formula; symmetry; system; experiment; theory; remark; result
monoclinic Zn3Bi2S2Cl8; C2/m; -; -; LDA; doubtful; electron effective mass 0.65 m₀
orthorhombic lithium carbide LiC; Immm; -2.25% biaxial strain in the (100) plane; -; PBE; -; calculated minimum vertical band gap 3.652 eV
Hf3ZrN4; Pm-3m; -; -; PBEsol; -; "theoretical density 12.39 g/cc; average distance from each atom to its closest neighbor 2.253 angstrom; lattice constant a 4.506 angstrom; mean distance d_avg of the 6 nearest atoms from the Zr site 2.253 angstrom"
rocksalt niobium(IV) carbide; -; -; formation enthalpy = -33 kcal/mol, or -0.716 eV/atom (NaCl type, 298 K); PBEsol; -; ΔE_f -0.64 eV/atom
monoclinic HfNb3Si3Ge; Pm; +0.5% uniaxial strain along [010]; -; PBE; -; "maximum distance from Ge to its first-shell neighbors 2.880 angstrom; mean strain normal to the load axis -0.177 %"
rhombohedral ReSTe; R3m; -; ReSTe (F-43m): volume = 21.19 Å³/atom (diffraction); LDA; -; mean atomic volume 19.7 Å³/atom
tetragonal lutetium nickel silicide LuNi2Si2; I4/mmm; -; -; r2SCAN; -; density of electronic states g(E) within roughly 0.2 eV on either side of the Fermi level 0.560 states/eV per atom
CoNi3Sn8; P4/mmm; -; -; LDA (VWN); -; density of electronic states g(E) within roughly 0.4 eV on either side of the Fermi level 0.411 states/eV per atom
monoclinic Ir2CoAl3 intermetallic; C2/m; -; -; PBEsol; -; "lattice constant a 12.46 angstrom; lattice parameter b 4.158 angstrom; c-axis lattice parameter 7.233 angstrom; theoretical density 11.36 g/cc; average distance from each atom to its closest neighbor 2.510 angstrom; β (conventional cell) 125.2 degrees"
Sn2S3Se; P3m1; -; -; vdW-DF-C09; -; mean atomic volume 22.3 Å³/atom
rhombohedral mercury ruthenium phosphide HgRuP2; R3m; at 3 GPa; -; r2SCAN; -; ΔV/V -2.832 %
BiSbS3; -; sheet, +0.8% biaxial strain in its plane; -; LDA; doubtful; IP 6.27 eV
β-silicon carbide; -; -; -; SevenNet-l3i5 (machine-learned potential); -; energy relative to the P3m1 phase -1.21 meV per atom
orthorhombic germanium(II) oxide; Cmce; -; -; rVV10; -; mean atomic volume 15.6 Å³/atom
trigonal magnesium copper zinc oxide MgCuZn4O6; P3m1; -; -; PBE; -; maximum site-projected spin moment 0.306 μB
monoclinic magnesium zinc oxide MgZn4O5; C2/m; +1.5% uniaxial strain along [001]; -; PBEsol; -; mean atomic volume 9.7 Å³/atom
monoclinic lithium indium gallium oxide Li2InGaO4; P2/m; -; -; PBEsol; -; ΔE_f -1.91 eV/atom
rhombohedral InAlAsP; R3m; -; -; GW (G0W0@PBE); -; calculated bandgap energy 1.53 eV
cubic arsenic monosulfide; Fm-3m; -; AsS (α, realgar, P21/c): formation enthalpy = -31.8 kJ/mol (298.15 K); MACE-MPA-0 (machine-learned potential); -; ΔE_f 0.22 eV/atom
NaCl-type zirconium monosulfide; -; -; -; PBEsol; -; "C44 30.61 GPa; Hill-averaged Poisson ratio 0.316; polycrystalline longitudinal sound velocity 6.274 km s⁻¹; transverse acoustic velocity v_T in polycrystalline form 3.257 km s⁻¹; Debye characteristic temperature from elastic data 420.7 K"
monoclinic silver vanadium oxide AgV3O8; P21/m; -; -; r2SCAN; -; maximum site-projected spin moment 0.000 μB
monoclinic zirconium nickel silicide Zr7NiSi8; Pm; -; -; MACE-MPA-0 (machine-learned potential); -; frequency of the lowest Γ-point optical mode (negative values denote imaginary frequencies) 65.27 cm^-1
monoclinic iridium nickel silicide IrNi3Si4; Pm; -; -; PET-OMat-S (machine-learned potential); without LO-TO splitting; top zone-centre optical mode 422 cm^-1
monoclinic GeSi8C3; Cm; -; -; PBE; -; mean atomic volume 16.3 Å³/atom
orthorhombic Sc2ZrAs2Se2; Pmmm; +1% biaxial strain in the (001) plane; -; LDA; -; "lattice constant a 5.334 angstrom; lattice parameter b 5.347 angstrom; c-axis lattice parameter 5.295 angstrom; theoretical density 5.377 g/cc; average distance from each atom to its closest neighbor 2.650 angstrom; shortest Sc–neighbor distance in the first coordination shell 2.647 angstrom"
trigonal Sn3Mo3C4Ge2; P3m1; -; -; PET-MAD-S 1.6 (machine-learned potential); doubtful: it includes the strain energy of another functional's geometry; ΔE_f 0.59 eV/atom
BiRuO3; R3m; -; -; PBE; -; "density of electronic states g(E) within roughly 0.2 eV on either side of the Fermi level 0.500 states/eV per atom; spin polarization near the Fermi level -48.10 %; maximum site-projected spin moment 0.541 μB"
orthorhombic copper tantalum sulfide CuTaS3; Amm2; -; -; PET-OMat-S (machine-learned potential); -; frequency of the lowest Γ-point optical mode (negative values denote imaginary frequencies) 57.28 cm^-1
Hf6CN3; Pm; -; -; LAK; -; density of electronic states g(E) within roughly 0.2 eV on either side of the Fermi level 0.313 states/eV per atom
β-tin silicon; I41/amd; -; Si (Fd-3m): highest zone-centre phonon = 520 cm⁻¹ (Raman scattering); GFN1-xTB (tight binding); without LO-TO splitting; top zone-centre optical mode 291 cm^-1
TaOBrI; -; sheet; -; PBE; -; "height difference Δz between the highest and lowest atoms 4.640 angstrom; lattice constant a 3.889 angstrom; lattice parameter b 7.200 angstrom"
monoclinic zirconium titanate; P2/c; +2% biaxial strain in the (010) plane, other dimensions held; -; r2SCAN; -; electron effective mass 0.82 m₀